When Mn3Cu2AuSn2 (Pm) is calculated with AM05 (remark: doubtful: it includes the strain energy of another functional's geometry), the formation energy per atom is 0.13 eV/atom.
We ran MACE-MPA-0+D3(BJ) (machine-learned potential) on a freestanding sheet of ScSbSe2Te (R3m, rhombohedral) (1 monolayer) and found that its energy of cleavage is 0.55 J/m^2.
We ran HSE06@PBE on a sheet of 1T-SnSe2 (P-3m1) (5 layers) and found that its calculated band gap is 1.11 eV. Measurements on bulk SnSe2 (1T layered hexagonal (trigonal), P-3m1) find a band gap of 1.0 eV (optical absorption).
When V substituting for Sn in TiSnS3Se (P3m1) (1 in 4) is calculated with PBE+D3(BJ), the calculated E_gap (HOMO-LUMO) is 0.000 eV.